Simulation summary

hybrid DFT (HSE06) predicts that a (010)-oriented surface of Ba1 Cl2 O6 (#43) (slab thickness = 13.3 Å) has a calculated smallest direct gap of 7.130 eV. PBEsol+D3(BJ) predicts that a (11-20)-oriented surface of Ba1 Br1 P1 Sr1 (#160) (slab thickness = 4.5 Å) has a calculated smallest direct gap of 1.421 eV. hybrid DFT (HSE06) gives the (100) surface of InGaAl3P5 (Imm2) (7.8 Å film) a calculated smallest direct gap of 2.411 eV. hybrid DFT (HSE06) gives a (001)-oriented surface of Al1 Sb1 Te3 (#2) (slab thickness = 21.5 Å) a calculated smallest direct gap of 0.281 eV. HISS+SOC predicts that a (110)-oriented surface of Br3 Pb1 Tl1 (#63) (slab thickness = 12.4 Å) has a calculated smallest direct gap of 3.271 eV. HISS predicts that a (110)-oriented surface of Cd1 Hg1 Te2 (#122) (slab thickness = 9.2 Å) has a calculated smallest direct gap of 1.936 eV. hybrid DFT (HSE06) gives a (010)-oriented surface of As1 Bi3 S3 (#11) (slab thickness = 10.3 Å) a calculated smallest direct gap of 0.530 eV. hybrid DFT (HSE06) predicts that a (010)-oriented surface of Cu2 Rb2 S4 Zr1 (#12) (slab thickness = 7.6 Å) has a calculated smallest direct gap of 2.519 eV. hybrid DFT (HSE06) predicts that a (101)-oriented surface of Al2 Ba1 Te4 (#125) (slab thickness = 10.5 Å) (remark: doubtful: the cells may differ in a second way, such as a distortion that only some of them made, so their differences needn't come from the stated change) has a calculated smallest direct gap of 2.439 eV. HISS+SOC predicts that a (010)-oriented surface of Hf1 O8 Si1 Ti2 (#35) (slab thickness = 9.7 Å) has a calculated smallest direct gap of 3.484 eV. HISS+SOC predicts that a free-standing 2D crystal of molybdenum(IV) telluride (MoTe2) (#187) (1 monolayer) has a calculated smallest direct gap of 1.234 eV and a hole mass (harmonic mean over directions) of 0.419 m_e. As measured, bulk MoTe2 (P63/mmc) has a smallest direct gap of 1.03 eV (room-temperature photoluminescence). hybrid DFT (HSE06) gives a (100)-oriented surface of Ba1 Se4 Ti1 Zn1 (#125) (slab thickness = 12.2 Å) a calculated smallest direct gap of 2.798 eV. DFT-PBEsol predicts that Ba1 Ca1 Si1 (#62) (remark: doubtful: the gap is so narrow that the bands may be crossed or inverted) has a calculated smallest direct gap of 0.106 eV. HISS gives the (100) surface of NaCuZrTe3 (Pnma) (22.1 Å film) a calculated smallest direct gap of 0.756 eV. hybrid DFT (HSE06) gives the (100) surface of K3H2F (Immm) (9.7 Å film) a calculated smallest direct gap of 3.789 eV. HISS gives a (001)-oriented surface of N2 Sc1 Y1 (#141) (slab thickness = 13.9 Å) a calculated smallest direct gap of 1.600 eV. HSE06+D3(BJ) gives a sheet of TiSn4S8Se2 (C2/m) (2 layers) a calculated smallest direct gap of 1.507 eV. DFT (LDA) predicts that a (010)-oriented surface of K2 O5 S2 (#11) (slab thickness = 12.3 Å) has a calculated smallest direct gap of 3.105 eV. DFT (LDA) predicts that a (010)-oriented surface of Cd3 Hg1 S3 Se1 (#8) (slab thickness = 8.4 Å) has a calculated smallest direct gap of 1.571 eV. hybrid DFT (HSE06) predicts that Hf1 Se3 Sn1 (#11) has a calculated smallest direct gap of 0.557 eV. HISS predicts that a (110)-oriented surface of In1 Sc1 Se3 Zn1 (#63) (slab thickness = 3.7 Å) has a calculated smallest direct gap of 2.548 eV. TASK gives a (100)-oriented surface of F6 Sr1 Te1 (#12) (slab thickness = 8.9 Å) a calculated smallest direct gap of 6.303 eV. vdW-DF-cx predicts that a (110)-oriented surface of antimony oxysulfide (Sb2OS2) (#36) (slab thickness = 11.1 Å) has a calculated smallest direct gap of 1.542 eV. hybrid DFT (HSE06) predicts that a (010)-oriented surface of La1 P1 Te1 (#62) (slab thickness = 4.0 Å) has a calculated smallest direct gap of 1.194 eV. DFT-PBEsol predicts that a (100)-oriented surface of orthorhombic calcium metagermanate perovskite (slab thickness = 5.3 Å) has a calculated smallest direct gap of 2.473 eV. HISS gives a (100)-oriented surface of N1 Nb1 O3 Zr1 (#4) (slab thickness = 5.0 Å) a calculated smallest direct gap of 4.433 eV. hybrid DFT (HSE06) predicts that a (110)-oriented surface of H6 Li1 Na2 Rh1 (#225) (slab thickness = 5.1 Å) has a calculated smallest direct gap of 4.506 eV. hybrid DFT (HSE06) gives a (001)-oriented surface of Au1 La1 S2 (#51) (slab thickness = 5.8 Å) a calculated smallest direct gap of 1.857 eV. r2SCAN+rVV10 gives Na4TlI5 (Immm) a calculated smallest direct gap of 3.425 eV. HSEsol gives Hg1 S4 Se1 Zn4 (#44) a calculated smallest direct gap of 2.030 eV. HISS gives a free-standing 2D crystal of Hf1 S4 Zr1 (#12) (2-layer) a calculated smallest direct gap of 2.402 eV. DFT (r2SCAN) predicts that a (110)-oriented surface of As1 In2 Sb1 (#26) (slab thickness = 11.6 Å) has a calculated smallest direct gap of 0.847 eV. In the lab, InAs0.50Sb0.50 (alloy, zinc blende, F-43m) shows a band gap of 0.11 eV (film, 5 K, magneto-infrared transmission).